Simulation summary

Within DFT (PBE), Sr3HfZr2O9 (No. 123) is found to have a formation energy of -3.3 eV/atom.
ottemannite Sn2S3 (under biaxial strain of +3% in the (010) plane) was studied in DFT (LDA), where its average volume per atom equals 23 Å3/atom. Measurements on unstrained Sn2S3 (Pnma) find a volume of 23.28 Å³/atom (diffraction).